First-principles data

* Ba2CuO2I (space group C2/m): DFT-HSE06 calculated least direct gap 3.72 eV
* NbCu2P2 (space group P-3m1): DFT (LDA) volume 13.9 Å³ per atom
* tetragonal YSc(PO4)2 (space group I-4m2): DD-r²SCANH with spin-orbit coupling excess of the least direct gap over the band gap by DD-r2SCANH 0.20 eV
* cubic Ra2SrTeO6 (space group Fm-3m): DFT-r2SCAN binding energy of a hydrogen-like donor 26.25 meV, orbital radius of a hydrogen-like donor 15.8 Å, static permittivity that screens a point charge 17.4
* B2 YCd, (110)-oriented surface: DFT-PBE work function 3.64 eV
* zinc-doped InAs containing 47 mol% GaAs, with a dopant concentration of 10^16.1 cm⁻³, after growth in 10^−1 bar of hydrogen at 500 °C and anion share 0.2 followed by annealing at 400 °C: VASP (PBEsol with hybrid band edges) log10 of the holes per cm³ 16.10, acceptor level 0.0190 eV, supersaturation -0.703 eV
* tetragonal tin tetrafluoride (space group I4/mmm): r²SCAN+rVV10 density 5.11 g/cm³, energy above competing phases -539 meV/atom, cohesive energy 4.08 eV/atom [experiment: density = 4.78 g/cm³ (tetragonal, 298 K), cohesive energy = 3.69 eV per atom (heats of formation)]
* tetragonal Hf2Ge (space group I4/mcm): DFT-r2SCAN density 12.39 g/cm³, energy above competing phases -56 meV/atom, cohesive energy 6.25 eV/atom, states at Fermi level 0.37 per eV per atom
* PbI2 (space group Pmmn): rev-vdW-DF2 net magnetic moment 0.00 μB per atom
* orthorhombic CsNiGe (space group Pnma), (100)-oriented surface, no spin: DFT-r2SCAN surface energy 0.33 J/m²
* Me2Sn(NMe2)(NEt2) at 200 °C: B3LYP-D3(BJ) saddle energies with OrbMol vibrations in transition-state theory log10 of the selectivity for oxide 8.14
* orthorhombic Y3Zr7Pt6 (space group Amm2): DFT-r2SCAN density 10.31 g/cm³, cohesive energy 6.34 eV/atom, states at Fermi level 1.036 per eV per atom
* Si(111) with coverages θ_H = 2/3 and θ_I = 1/3 at strain ε = −1.6%: our DFT code (r²SCAN) ionisation potential 4.99 eV, electron affinity 4.39 eV
* wülfingite (zinc(II) hydroxide), (010)-oriented surface: r²SCAN+rVV10 surface energy 0.79 J/m²
* aluminum nitride: DFT-r2SCAN net magnetic moment 0.00 μB per atom
* orthorhombic RbSrCl3 (space group Pnma): r²SCAN+rVV10 density 2.84 g/cm³, energy above competing phases 33 meV/atom, cohesive energy 4.00 eV/atom
* monoclinic Cu2SiS3, (010)-oriented surface: HSE06, with the vacuum from r²SCAN+rVV10 ionisation energy by HSE06 5.98 eV, electron affinity by HSE06 at the most stable face 3.47 eV
* rock-salt YN (space group Fm-3m): DFT-PBE calculated least direct gap 0.61 eV [experiment: smallest direct gap = 1.45 eV (powder, optical absorption edge)]
* Ba5Pd2H3 (space group C2/m), (010) surface: DFT-r2SCAN work function 2.22 eV
* cubic AgS (space group Fm-3m): DFT-r2SCAN density 6.42 g/cm³, cohesive energy 2.92 eV/atom, states at Fermi level 0.53 per eV per atom
* Rb2PdS2 (space group Immm): DFT-HSE06 calculated least direct gap 2.84 eV
* monoclinic As2TeSe2 (space group P2_1/c): r²SCAN+rVV10 calculated band gap 1.23 eV [experiment: As2TeSe2 (amorphous): optical gap = 1.0 eV (298 K, glass; edge at 15% transmission, 0.178 cm thick (absorption about 8 cm-1), optical transmission)]
* Zn zeolitic imidazolate framework (position 2: F, positions 4 and 5: Cl): PBE perturbation theory with r²SCAN-D4 force constants static permittivity 2.32
* WS2 with Nb impurities at 10^20 cm⁻³, grown at 900 °C under conditions corresponding to 0.8 on a scale from anion-poor (0) to anion-rich (1): VASP (PBEsol with hybrid band edges) (remark: an upper limit) log10 of the compensating charge per cm³ 12
* tetragonal calcium nickel nitride (space group P4_2/mmc), (001)-oriented surface, another cut, no spin: DFT-r2SCAN surface energy 1.79 J/m²
* monoclinic ZnBe2O3 (space group Cc): DFT-r2SCAN formation energy -2.47 eV per atom
* CrIr (space group Pmma): DFT-PBE density 15.50 g/cm³, energy above competing phases -81 meV/atom, cohesive energy 5.96 eV/atom, states at Fermi level 0.88 per eV per atom
* Eu2TeF2 (space group I4/mmm): BEEF-vdW net magnetic moment 2.80 μB per atom
* SrMnO3 (space group Pm-3m): DFT-r2SCAN density 5.81 g/cm³, energy above competing phases 38 meV/atom, cohesive energy 5.30 eV/atom
* BAs, doped with 10^18.87 cm⁻³ Be, grown at 900 °C with anion share 0.33: VASP (PBEsol with hybrid band edges) (remark: an upper limit) log10 of the compensating charge per cm³ 12
* Zr2Pb2C (space group P-3m1): DFT-r2SCAN volume 22.7 Å³ per atom
* trigonal magnesium thiogallate (space group P-3m1): HSE06+D3 calculated band gap 2.42 eV